Within PET-OMat-S (machine-learned potential), tetragonal KAgC2 (space group P4/mmm, #123) (under biaxial strain of -2.25% in the (110) plane) is found to have a softest optical mode frequency at q = 0 (negative if unstable) of 65.26 1/cm.
Y2VBiO8 (space group I-4m2) was studied in PET-OMAD-S (machine-learned potential), where its bulk modulus equals 122 GPa.
BaZnOPo (space group P63mc) was studied in DFT (PBEsol), where its electron band mass equals 0.10 m_e.
Within WC, CaYRh4 (space group F-43m) is found to have a density of states N(E) averaged over approximately EF ± 0.4 eV of 0.879 states/eV per atom.
Within MACE-MPA-0 (machine-learned potential), rhombohedral Sn5C2Ge3 (space group R3m, #160) (under an applied pressure of 4 GPa) is found to have a softest optical mode frequency at q = 0 (negative if unstable) of 30.63 1/cm.
rhombohedral Ga5N2As2Sb (space group R3m, #160) (+2% biaxial strain in (0001), no Poisson relaxation) was studied in DFT (r2SCAN), where its E_strain equals 8.571 meV per atom and its mean in-plane stress (negative in compression) equals 3.460 GPa.
rhombohedral SrNiMnZn (space group R3m, #160) was studied in MACE-MPA-0 (machine-learned potential), where its Hill-averaged shear modulus GH equals 24.70 GPa, its E_VRH equals 64.00 GPa, its elastic constant C11 equals 123.9 GPa, its elastic constant C12 equals 49.40 GPa, its elastic constant C13 equals 16.63 GPa and its elastic constant C33 equals 79.27 GPa.
orthorhombic IrGaAl2 (space group Cmcm, #63) was studied in DFT-LDA, where its density of states N(E) averaged over approximately EF ± 0.2 eV equals 0.265 states/eV per atom.
Within DFT (PBEsol), TiP-type ZrAs (space group P63/mmc) (started as P63/mmc) is found to have a formation energy per atom of -1.22 eV atom⁻¹.
Within hybrid DFT (HSE06), La6P4SeS (space group C2/m) is found to have a computed E_gap of 0.00 eV.
orthorhombic RhGaS (space group Pmn2_1, #31) (+2% [010] uniaxial strain) was studied in PET-MAD-S 1.6 (machine-learned potential), where its softest optical mode frequency at q = 0 (negative if unstable) equals 89.06 1/cm.
Within hybrid DFT (HSE06), rutile vanadium dioxide (space group P4_2/mnm, #136) (uniaxial [110] strain of +2%, laterally clamped) is found to have a max. atomic spin moment ms of 0.894 Bohr magnetons, an E_strain of 6.232 meV per atom and a uniaxial stress (tension positive) of 9.957 GPa.
Rb4TeSeS4 (space group Cm) was studied in SevenNet-l3i5 (machine-learned potential), where its bulk modulus equals 10 GPa.
Within hybrid DFT (HSE06), CrIr5 (space group Cmmm) is found to have a net spin moment of 0.19 μB per atom.
Within optB88-vdW, TaTe4 (space group P4/mcc) (+1.6% uniaxial strain along [001], other dimensions held) is found to have an E_strain of 2.427 meV per atom and a uniaxial stress (tension positive) of 1.542 GPa.
Within DFT (r2SCAN), trigonal In3NAs2 (space group P3m1, #156) is found to have an atomic volume of 23.9 Å³ per atom.
monoclinic ZrGe2O6 (space group Cm, #8) was studied in OFR2 (remark: doubtful), where its harmonic average of the effective mass of holes over crystal directions equals 3.525 m_e.
TiPtS2Te2 (space group P3m1) was studied in DFT-LDA, where its density of states N(E) averaged over approximately EF ± 0.2 eV equals 0.794 states/eV per atom, its spin polarisation in the vicinity of the Fermi level equals 21.04 % and its max. atomic spin moment ms equals 0.183 Bohr magnetons.
Within DFT (r2SCAN), GaAl2PAs2 (space group I-4m2) (+1.2% biaxial strain in the (001) plane) is found to have an atomic volume of 22.3 Å³ per atom.
Within hybrid DFT (HSE06), tetragonal NaInGa2S4 (space group I4/m, #87) (remark: doubtful: the cell and its end members may not have kept one structure) is found to have an energy of mixing ΔE_mix (reference states: InGaS2 and NaGaS2, both in space group I4/mcm) of 74.68 meV per atom.
Within DFT (PBEsol), MgCdGe2P4 (space group I-4) is found to have a harmonic average of the effective mass of holes over crystal directions of 0.247 m_e, a Hill-averaged shear modulus GH of 33.44 GPa, an E_VRH of 86.72 GPa, an elastic constant C11 of 106.4 GPa and an elastic constant C12 of 54.68 GPa.
Within PET-OMat-S (machine-learned potential), tetragonal TiZr2Zn3 (space group P4/mmm, #123) is found to have a formation energy per atom of -0.26 eV atom⁻¹.
As measured, PtSb2 (Pa-3) has a volume of 22.28 Å³/atom (diffraction). Within WC, cubic PtSb2 (platinum diantimonide) (space group Fm-3m, #225) is found to have an atomic volume of 23.6 Å³ per atom.
Within DFT (r2SCAN), Ba2CuAgO3 (space group Cm) is found to have an atomic volume of 21.9 Å³ per atom.
Within DFT (PBEsol), Al3BP4 (space group P-4m2) (remark: without LO-TO splitting) is found to have a maximum zone-center phonon frequency (no LO-TO splitting) of 627 1/cm.
trigonal Al6P3AsSb2 (space group P3m1, #156) (+1% [0001] uniaxial strain) was studied in DFT (r2SCAN) (remark: without LO-TO splitting), where its maximum zone-center phonon frequency (no LO-TO splitting) equals 447 1/cm.
monoclinic Cd2Sn2NAs3 (space group C2, #5) was studied in DFT (PBEsol), where its mean distance d_avg of the 4 nearest atoms from the N site equals 2.186 Å.
Within DFT (r2SCAN), orthorhombic Al4PAs3 (space group Amm2, #38) (under an applied pressure of 6 GPa) is found to have an atomic volume of 20.8 Å³ per atom.
monoclinic SO3 (sulphur trioxide) (space group P2_1/c, #14) was studied in DFT-LDA, where its computed E_gap equals 5.46 eV.
cubic Sr2AlNbO6 (strontium aluminum niobate) (space group Fm-3m, #225) was studied in LAK, where its atomic volume equals 12.2 Å³ per atom.
rhombohedral CaNi4O8 (space group R-3m, #166) (-1.5% [0001] uniaxial strain) was studied in DFT (r2SCAN), where its max. atomic spin moment ms equals 1.687 Bohr magnetons, its E_strain equals 1.039 meV per atom and its uniaxial stress (tension positive) equals -1.862 GPa.
Within M08-HX, cubic TiRhAs (space group F-43m, #216) is found to have a computed lowest direct bandgap of 4.837 eV.